Computed values

According to PET-OMAD-S (machine-learned potential), Zn2SSe in P3m1 (+1% biaxial strain in the (0001) plane) has a volume of 21.1 Å³/atom. According to PET-MAD-S 1.6 (machine-learned potential), trigonal Ge₂Si in P3m1, #156 has a volume of 21.9 Å³/atom. In experiments on NbPt2 (Immm), the volume is 15.60 Å³/atom (diffraction). At the DFT-PBEsol level, NbPt2 in I4/mmm shows a volume of 15.9 Å³/atom. According to DFT-r2SCAN, tetragonal Ru₅NbSi₄ in P4/mmm, #123 has a volume of 13.0 Å³/atom. Measurements on AlNi (Pm-3m) find a volume of 11.96 Å³/atom (diffraction). According to EAM (force field), hexagonal AlNi in P6/mmm, #191 has a volume of 16.3 Å³/atom. According to PET-OMAD-S (machine-learned potential), rhombohedral MgCd₃S₃Te in R3m, #160 has a volume of 26.4 Å³/atom. According to HSE12s, BaAgZnIn in R3m has a volume of 29.4 Å³/atom. According to DFT-r2SCAN, Sc3In2GaN6 in P2/m has a volume of 11.6 Å³/atom. According to DFT-PBEsol, rhombohedral AlBAs₂ in R3m, #160 (biaxial ε∥ = -2%, (0001) plane) has a volume of 17.6 Å³/atom. According to MACE-MPA-0 (machine-learned potential), orthorhombic MgCa₂PAs in Cmc2₁, #36 has a volume of 24.5 Å³/atom. At the PET-OMAD-S (machine-learned potential) level, monoclinic Al₂InSc₂N₅ in C2/m, #12 shows a volume of 10.3 Å³/atom. According to MS-PBEl, tetragonal Ru₂BaGeP in I4mm, #107 has a volume of 20.6 Å³/atom. According to PET-OMat-S+D3(BJ) (machine-learned potential), orthorhombic SnMg₂GeN₄ in Pmn2₁, #31 (uniaxial strain ε = -0.5% along [100]) has a volume of 12.8 Å³/atom. According to WC, AuGaSe2 in C2 has a volume of 23.2 Å³/atom. According to MACE-MPA-0 (machine-learned potential), tetragonal SnZn₂SiN₄ in I4̄, #82 (biaxial ε∥ = -1%, (001) plane) has a volume of 12.1 Å³/atom. At the PET-OMat-S (machine-learned potential) level, TiTa4Mo in C2/m (-1.5% uniaxial strain along [100]) shows a volume of 17.5 Å³/atom.